DFT results

crystal  symmetry  system  functional  result  experimental value
Ti3Te4  P-3m1  -  r²SCAN+D4  enthalpy of formation -0.8 eV atom⁻¹  -
UMoTcSb  F-43m  -  PBE  cell volume per atom 19 Å³ per atom  -
CuNi4O5  C2/m  -  r²SCAN+rVV10  enthalpy of formation -1.1 eV atom⁻¹  -
MgHf3H8  Pm-3m  -  r2SCAN  density ρ 9.18 g/cm3; ΔE vs. competing phases -4 meV per atom; energy of cohesion 3.76 eV atom⁻¹; electronic density of states at the Fermi level N(E_F) 0.10 per eV per atom  -
quadruple perovskite YCu3Fe4O12  Im-3  -  r²SCAN+U  density ρ 5.78 g/cm3; ΔE vs. competing phases 24 meV per atom  -
Sc2O3  C2/c  -  PBE  cell volume per atom 13 Å³ per atom  Sc2O3 (Ia-3): volume = 11.80 Å³/atom (diffraction)
Fe2RhGe  F-43m  -  r2SCAN  net magnetic moment μ 1.4 μ_B/atom  -
Sr3Ni4Pt2Zn6  I4/mmm  -  r²SCAN+rVV10  net magnetic moment μ 0.0 μ_B/atom  -
Cs2NbClF6  Fmm2  -  HSE06  calculated minimum vertical gap between the valence and conduction bands 4.95 eV  -
Bi8S3  R-3m  -  r²SCAN+rVV10  density ρ 8.67 g/cm3; ΔE vs. competing phases 36 meV per atom; energy of cohesion 2.86 eV atom⁻¹; electronic density of states at the Fermi level N(E_F) 0.06 per eV per atom  -
VO(OH)2  Imm2  -  HSE06  calculated minimum vertical gap between the valence and conduction bands 3.59 eV  -
chalcopyrite ZnSiAs2  -  -  HSE06  calculated VBM–CBM gap 1.8 eV  band gap = 1.7 eV (chalcopyrite, 300 K, direct)
ScVO4  P6_422  -  PBE  cell volume per atom 21 Å³ per atom  ScVO4 (I41/amd): volume = 11.72 Å³/atom (diffraction)
KB3F9(BF4)  R3  -  r2SCAN  enthalpy of formation -3.1 eV atom⁻¹  -
SrCaCu4O4  I-4m2  NM calculation  r2SCAN  cell volume per atom 14 Å³ per atom  -
K2UO4  I4/mmm  -  PBE  enthalpy of formation -2.7 eV atom⁻¹  formation enthalpy = -1921 kJ/mol (298.15 K, National Bureau of Standards evaluation of thermochemical measurements)